Calculated properties

Crystal & Space group & System & lab value & Functional & Computed minimum direct energy gap [eV] \\
\hline
HGaO2 & No. 31 & same cell size and shape as HInO2 & HGaO2 (Pnma): band gap 4.9 eV (nanostructure, UV-vis absorption) & B3LYP & 3.473 \\
BN & No. 194 & (0001)-plane biaxial strain: +1%, cell clamped out of plane & BN (hexagonal layered, P63/mmc): smallest direct gap 6.36 eV (film, 300 K, photocurrent excitation spectroscopy) & DFT-LDA & 3.308 \\
KLaZr2O6 & No. 25 & - & - & HSE06@PBE & 5.643 \\
In2GaP3 & No. 8 & -0.5% equibiaxial strain in (001) & - & PBE0@PBE & 2.321 \\